In experiments on unstrained AgGaSe2 (I-42d), the band gap is 1.83 eV. Within hybrid DFT (HSE06), chalcopyrite AgGaSe₂ (I4̄2d) (+0.75% shear strain between [110] and [001]) is found to have a theoretical band gap of 1.42 eV.
When AlTaNi2 (Fm-3m) is measured, the Debye temperature is 299 K (calorimetric, low-temperature specific heat). Within PET-OMat-S (machine-learned potential), tetragonal AlTaNi₂ (P4/mmm) is found to have an elastic constant C44 of 119.9 GPa, a Poisson's ratio (Hill average) of 0.315, a longitudinal speed of sound in a polycrystal of 5.229 km/s, a transverse speed of sound in a polycrystal of 2.715 km/s and an elastic Debye temperature of 383.6 K.
trigonal ZrHfSnTe₆ (P3m1) was studied in r²SCAN+rVV10, where its density of states within about 0.2 eV of the Fermi level equals 0.217 states/eV per atom, its shear modulus (Hill average) equals 16.03 GPa, its Young's modulus (Hill average) equals 40.11 GPa, its elastic constant C11 equals 77.72 GPa, its elastic constant C12 equals 21.67 GPa and its elastic constant C13 equals 10.93 GPa.
Within PET-OMat-S (machine-learned potential), tetragonal Mg₅PrY₂ (I4/mmm) is found to have a volume of 26.8 Å³ per atom.
Within SevenNet-l3i5 (machine-learned potential), rhombohedral Ga₄AlN₂As₃ (R3m) is found to have a lowest optical phonon at the zone centre (negative if imaginary) of 40.43 cm⁻¹.
monoclinic Zn₂Ge₃O₈ (C2/m) was studied in DFT (LDA) (remark: doubtful), where its hole mass (harmonic mean over directions) equals 1.603 m_e.
Ni3Ag5 (Cmmm) (spins alternating (100) planes) was studied in DFT (PBEsol) (remark: doubtful), where its net moment equals 0.00 μB per atom.
Within v2-sregTM, tetragonal Rh₃Ni₃Ru₂Al₈ (P4/mmm) (+1% biaxial strain in the (001) plane, other dimensions held) is found to have a density of states within about 0.4 eV of the Fermi level of 0.352 states/eV per atom.
Within rMS-RPBEl, Cs2NiH5 (P4/mmm) (remark: doubtful: it includes the strain energy of another functional's geometry) is found to have an energy of formation of -0.05 eV per atom.
Within hybrid DFT (HSE06), tetragonal AgInPb₅ (P4/mmm) is found to have a volume of 29.9 Å³ per atom.
Within DFT (PBEsol), cubic ZnRhTe (F4̄3m) (-2.4% biaxial strain in the (110) plane) is found to have a theoretical band gap of 0.00 eV.
Within r²SCAN-L, trigonal NbMo₃Se₇Te (P3m1) (+2% biaxial strain in the (0001) plane) (remark: doubtful: the average over energy may be far from the value at the Fermi level itself, and can even change the other way) is found to have a density of states within about 0.4 eV of the Fermi level of 0.254 states/eV per atom.